Computed values

We ran DFT (r2SCAN) on Fe2UP2 (P4/nmm) ((001)-plane biaxial strain: +1.5%) (remark: doubtful; without LO-TO splitting) and found that its highest-frequency Γ mode without LO–TO splitting is 459 cm⁻¹.
Experiment gives GeO2 (P42/mnm) a highest zone-centre phonon of 873 cm⁻¹ (rutile-type, 300 K, micro-Raman spectroscopy). When argutite (GeO$_{2}$) is calculated with DFT (PBEsol) (remark: without LO-TO splitting), the highest-frequency Γ mode without LO–TO splitting is 817 cm⁻¹.
When TaTiNbMo5 (I4mm) is calculated with PET-OMat-S (machine-learned potential) (remark: without LO-TO splitting), the highest-frequency Γ mode without LO–TO splitting is 269 cm⁻¹.
When MgTaRu$_{2}$ (P4/mmm, no. 123) is calculated with SevenNet-0 (machine-learned potential) (remark: without LO-TO splitting), the highest-frequency Γ mode without LO–TO splitting is 264 cm⁻¹.
We ran SevenNet-0 (machine-learned potential) on YGaH$_{6}$ (Fm-3m, no. 225) (remark: without LO-TO splitting) and found that its highest-frequency Γ mode without LO–TO splitting is 1938 cm⁻¹.
When Ag$_{2}$PdAl$_{3}$ (P3m1, no. 156) is calculated with EAM (force field) (remark: doubtful: it relaxed to a cell whose proportions differ from the given one's by over 8%; without LO-TO splitting), the highest-frequency Γ mode without LO–TO splitting is 268 cm⁻¹.
We ran optB88-vdW on Pd$_{2}$CuSn (P4/mmm, no. 123) (under an applied pressure of 2 GPa) (remark: without LO-TO splitting) and found that its highest-frequency Γ mode without LO–TO splitting is 188 cm⁻¹.
When Mg$_{2}$Ag$_{3}$Cd$_{3}$ (P-6m2, no. 187) is calculated with PET-OMAD-S (machine-learned potential) (remark: without LO-TO splitting), the highest-frequency Γ mode without LO–TO splitting is 250 cm⁻¹.
We ran PET-OMat-S (machine-learned potential) on RuCo$_{4}$NiPt$_{2}$ (R-3m, no. 166) (remark: without LO-TO splitting) and found that its highest-frequency Γ mode without LO–TO splitting is 219 cm⁻¹.
When In$_{2}$CaGe (Fm-3m, no. 225) is calculated with hybrid DFT (HSE06) (remark: without LO-TO splitting), the highest-frequency Γ mode without LO–TO splitting is 165 cm⁻¹.
When BiSbOSe$_{2}$ (Cmc2$_{1}$, no. 36) is calculated with MACE-MPA-0+D3(BJ) (machine-learned potential) (remark: without LO-TO splitting), the highest-frequency Γ mode without LO–TO splitting is 383 cm⁻¹.
Experiment gives BiSeI (Pnma) a highest zone-centre phonon of 181 cm⁻¹ (film, Raman). When BiSeI (P2$_{1}$/m, no. 11) is calculated with SevenNet-0+D3(BJ) (machine-learned potential) (remark: doubtful: it relaxed to a cell whose proportions differ from the given one's by over 8%; without LO-TO splitting), the highest-frequency Γ mode without LO–TO splitting is 154 cm⁻¹.
We ran SevenNet-0 (machine-learned potential) on TaRuCoPt (Pmmm) (remark: without LO-TO splitting) and found that its highest-frequency Γ mode without LO–TO splitting is 193 cm⁻¹.
When CoFePtNi (P4mm, no. 99) is calculated with MACE-MPA-0 (machine-learned potential) (remark: without LO-TO splitting), the highest-frequency Γ mode without LO–TO splitting is 216 cm⁻¹.
We ran DFT (PBEsol) on Hf$_{3}$Cu (P4/mmm, no. 123) (remark: without LO-TO splitting) and found that its highest-frequency Γ mode without LO–TO splitting is 161 cm⁻¹.
When MgZr$_{4}$N$_{5}$ (I4/m, no. 87) is calculated with PET-OMat-S (machine-learned potential) (remark: without LO-TO splitting), the highest-frequency Γ mode without LO–TO splitting is 517 cm⁻¹.
When CoNi3 (I4/mmm) is calculated with DFT (PBEsol) (remark: without LO-TO splitting), the highest-frequency Γ mode without LO–TO splitting is 291 cm⁻¹.
When In$_{2}$GaP$_{2}$As (Cm, no. 8) is calculated with PET-MAD-S 1.6 (machine-learned potential) (remark: without LO-TO splitting), the highest-frequency Γ mode without LO–TO splitting is 345 cm⁻¹.
We ran SevenNet-0 (machine-learned potential) on Sc$_{6}$Sn$_{2}$O (P-3m1, no. 164) (remark: without LO-TO splitting) and found that its highest-frequency Γ mode without LO–TO splitting is 261 cm⁻¹.
We ran DFT (PBEsol) on Nb2TiTaC4 (P3m1) (remark: without LO-TO splitting) and found that its highest-frequency Γ mode without LO–TO splitting is 681 cm⁻¹.
When BeMn$_{2}$Se$_{2}$Te (P3m1, no. 156) is calculated with DFT (PBEsol) (remark: not the ground state; without LO-TO splitting), the highest-frequency Γ mode without LO–TO splitting is 497 cm⁻¹.
When Ge$_{7}$Si (P-4m2, no. 115) (uniaxial [100] strain of +2%) is calculated with DFT (PBEsol) (remark: without LO-TO splitting), the highest-frequency Γ mode without LO–TO splitting is 380 cm⁻¹.
We ran DFT (PBEsol) on Ga$_{4}$B$_{2}$As$_{5}$Sb (P3m1, no. 156) (remark: without LO-TO splitting) and found that its highest-frequency Γ mode without LO–TO splitting is 644 cm⁻¹.
We ran SevenNet-l3i5 (machine-learned potential) on TaNb2Mo8 (C2/m) (remark: without LO-TO splitting) and found that its highest-frequency Γ mode without LO–TO splitting is 223 cm⁻¹.